First-principles data

CdZnHg$_3$SeTe$_4$ in Cm, #8 by DFT-PBEsol → calculated E$_{gap}$ 0.00 eV
TaN in P-62m, (10-10) surface, 16.6 Å film by DFT-PBE → DOS near E$_F$ (about ±0.2 eV) 0.245 states/eV per atom
TaTiBa$_2$O$_6$ in Cmmm, #65, substitutional fluorine on the oxygen site (F$_{O}$) (next to 2 Ti), substitution level 1/18 by SevenNet-l3i5 (machine-learned potential) → ΔE$_{sub}$ -0.21 eV
Cu$_3$AgTa$_2$ in P3m1, #156, neutral silver on the tantalum site (Ag$_{Ta}$) (next to 6 Cu and 6 Ta), 24-atom supercell, referenced to the pure elements by DFT-PBEsol → formation energy E$_f$ 0.52 eV
CrF$_2$ in P2$_1$/c, #14, (001) face, film 4.7 angstroms in thickness by DFT-PBE → max. atomic spin moment m$_s$ 3.781 μ_B
TiZrN in Pmn2$_1$, #31, (100) face, film 6.4 angstroms in thickness by DFT-PBE → work function Φ 3.07 eV
GaInSb$_2$ in Cm, #8, substitutional selenium on the antimony site (Se$_{Sb}$) (next to 1 Ga and 3 In), +2% (11$\bar{2}$0) biaxial strain ({110} of the parent cubic lattice), 1 out of 18 replaced by PBE+D4 → DOS near E$_F$ (about ±0.4 eV) 0.113 states/eV per atom
ScLaO$_3$ in C2/m, #12 by DFT-HSE06 → calculated E$_{gap}$ 4.79 eV [experiment: ScLaO3 (Pnma): band gap 6.0 eV (onset of optical conductivity)]
PbCuLi in P6$_3$/mmc, #194, (11$\bar{2}$0) face, film 9.3 angstroms in thickness by DFT-r2SCAN → work function Φ 4.23 eV
α-Cr, (001) face, film 5.6 angstroms in thickness by MEAM (force field) → surface formation energy 2.35 J m-2 [experiment: Cr (Im-3m): mean surface energy 2.3 J/m² (solid at melting point)]
zincblende AlP in F$\bar{4}$3m, #216, (110) face, film 15.5 angstroms in thickness by DFT-PBEsol → surface formation energy 1.00 J m-2
C49 HfSi$_2$, (110) face, film 14.3 angstroms in thickness by PW91 → calculated E$_{gap}$ 0.00 eV [experiment: bulk HfSi2 (Cmcm): band gap 0 eV (metallic, no gap)]
BaSi, (001) film, about 10 Å thick, with Ca for the outermost Ba by DFT-PBEsol → work function Φ 3.48 eV
Ni$_3$Fe$_2$Mn in P2/m, #10, (001) face, film 12.2 angstroms in thickness by DFT-PBEsol → calculated E$_{gap}$ 0.00 eV
Mo$_3$WS$_8$ in Pmm2, #25, neutral molybdenum vacancy (V$_{Mo}$) (site 1 of 3), 24-atom supercell, referenced to the pure elements by SevenNet-l3i5+D3(BJ) (machine-learned potential) → formation energy E$_f$ 5.06 eV
Ni$_2$Co$_3$Gd in Cmmm, #65 by rSCAN (remark: not the ground state) → magnetic moment 2.07 μ_B/atom